{"formula": "Cu₂CaSiSe₃Te", "sg": "Cm", "xc": "HSE", "calculated VBM–CBM gap [eV]": 2.21}
{"formula": "Ag6Al", "sg": "I4/mmm", "case": "(001) surface, 13.5 Å film", "xc": "vdW-DF3-opt2", "density of states N(E) averaged over approximately EF ± 0.2 eV [states/eV per atom]": 0.231}
{"formula": "PtCs₂F₄Cl₂(1 0 0)", "sg": "I4/mmm", "case": "13.9 Å film", "xc": "r²SCAN", "E_vac − E_CBM [eV]": 4.85}
{"formula": "ordered Ta₀.₄₃₇₅Nb₀.₅₆₂₅", "sg": "Pm3̄m", "case": "neutral V_Nb (next to 8 Nb), 32-atom cell", "xc": "r²SCAN", "average nearest-neighbor outward relaxation at the defect site [angstrom]": -0.167, "largest displacement of a host atom [angstrom]": 0.167}
{"formula": "NiCsF₃", "sg": "R3m", "xc": "AM05", "largest local spin magnetic moment μ_spin [μB]": 1.629, "expt.": "NiCsF3 (P63/mmc): ordered moment 2.26 μB (for Ni, neutron diffraction)"}
{"formula": "IrSc₂", "sg": "Fd3̄m", "case": "Ru_Ir, 1 in 8", "xc": "r²SCAN", "a [angstrom]": 12.27, "mean dopant-site bond length (CN = 12) [angstrom]": 2.939, "ΔV_atom/V_atom [%]": -0.143}
{"formula": "ordered Mg₀.₅Cd₀.₅S(112̄0)", "sg": "R3m", "case": "8.1 Å film", "xc": "HISS", "E_vac − E_VBM [eV]": 7.15}
{"formula": "Y2BiCu3O6", "sg": "C2/m", "xc": "SevenNet-0+D3(BJ) (machine-learned potential)", "bulk elastic modulus [GPa]": 115}